First-principles data

| Crystal | Space group | System | Functional | Remark | Highest zone-center phonon frequency [cm-1] | expt. |
|---|---|---|---|---|---|---|
| NaCl-type AgI | - | - | PBE+D4 | without LO-TO splitting | 74 | AgI (P63mc): highest zone-centre phonon 112 cm⁻¹ (nanostructure, Raman scattering) |
| 3C-SiC | F-43m | +0.5% biaxial strain in the (001) plane | DFT (PBE) | without LO-TO splitting | 770 | unstrained SiC (3C (zinc blende), F-43m): highest zone-centre phonon 797.5 cm⁻¹ (292 K, FTIR reflectance) |
| HfZrS2Se2 | P-3m1 | ε_biax = -2% in the (0001) plane | PBE+D3(BJ) | without LO-TO splitting | 327 | - |
| TiO2 | P3221 | +2.4% biaxial strain in the (11-20) plane, other dimensions held | DFT (PBEsol) | without LO-TO splitting | 934 | unstrained TiO2 (P42/mnm): highest zone-centre phonon 828 cm⁻¹ (300 K, polarised Raman) |
| CdS2 | Pa-3 | constrained to the ZnS2 lattice | DFT (PBEsol) | without LO-TO splitting | 551 | - |
| Hf3Ge3N8 | R3 | - | PET-MAD-S 1.6 (machine-learned potential) | without LO-TO splitting | 836 | - |
| MgZnTe2O8 | P2 | - | PET-OMat-S (machine-learned potential) | without LO-TO splitting | 754 | - |
| NbPBr | P-6m2 | - | DFT-LDA | without LO-TO splitting | 306 | - |
| K3TaO8 | I-42m | - | DFT (PBEsol) | without LO-TO splitting | 900 | highest zone-centre phonon 833 cm⁻¹ (powder, room-temperature Raman) |
| Cs2NaScI6 | Fm-3m | - | DFT (PBEsol) | without LO-TO splitting | 210 | - |
| LiSrHfBiO6 | F-43m | - | PET-OMAD-S+D3(BJ) (machine-learned potential) | without LO-TO splitting | 837 | - |
| TiSe2 | P-3m1 | on the lattice of SnSe2 | DFT-LDA | without LO-TO splitting | 218 | - |
| SrMnIn2 | I4/mmm | - | MACE-MPA-0 (machine-learned potential) | not the ground state; without LO-TO splitting | 155 | - |
| zinc-blende InSb | F-43m | ε_biax = +3% in the (001) plane | PET-OMat-S (machine-learned potential) | without LO-TO splitting | 157 | unstrained InSb (zinc blende, F-43m): highest zone-centre phonon 180 cm⁻¹ (Raman spectroscopy) |
| SrSc2TiO6 | R32 | - | SevenNet-l3i5 (machine-learned potential) | without LO-TO splitting | 726 | - |
| ordered Si0.5Sn0.5 | Imm2 | - | DFT (PBE) | without LO-TO splitting | 378 | - |
| zinc-blende InP | F-43m | +1.6% uniaxial strain along [001] | DFT (PBEsol) | without LO-TO splitting | 296 | unstrained InP (zinc blende, F-43m): highest zone-centre phonon 302 cm⁻¹ (confocal micro-Raman) |
| rock-salt TiN | Fm-3m | - | RPBE | without LO-TO splitting | 486 | - |
| LiCrRu2 | Fm-3m | ε_biax = -1% in the (001) plane | PET-MAD-S 1.6 (machine-learned potential) | without LO-TO splitting | 515 | - |
| calcite LuBO3 | R-3c | - | DFT (PBE) | without LO-TO splitting | 1205 | - |
| PtLiSi | F-43m | - | DFT (PBEsol) | without LO-TO splitting | 433 | - |
| Ca2TiSnO6 | Pmm2 | - | rigid-ion Morse (force field) | doubtful; without LO-TO splitting | 837 | - |
| In2Ga2Se3Te | P3m1 | - | PET-OMAD-S+D3(BJ) (machine-learned potential) | without LO-TO splitting | 263 | - |
| KCuCl2 | P4/mmm | - | DFT (PBE) | without LO-TO splitting | 265 | - |
| CdHgSTe | P3m1 | ε_biax = -1.5% in the (0001) plane | DFT (PBEsol) | without LO-TO splitting | 260 | - |
| Ge2Sc2S5 | P-3m1 | - | DFT-LDA | without LO-TO splitting | 363 | - |
| Ge5Si | P3m1 | - | Tersoff (force field) | without LO-TO splitting | 425 | - |
| PbZrO2Se | P4/mmm | at 5 GPa | DFT (PBEsol) | without LO-TO splitting | 456 | - |
| Sn2GePb | P3m1 | - | PET-MAD-S 1.6 (machine-learned potential) | without LO-TO splitting | 243 | - |
| ZnAl7 | P4/mmm | - | DFT (PBEsol) | without LO-TO splitting | 323 | - |
| SiGe | P21/m | +1.2% biaxial strain in the (001) plane | Tersoff (force field) | without LO-TO splitting | 507 | Si0.5Ge0.5 (diamond-type random alloy, Fd-3m): highest zone-centre phonon 490 cm⁻¹ (film, 300 K, Raman scattering) |
| ZrSe2 | P-3m1 | - | DFT-LDA | without LO-TO splitting | 252 | - |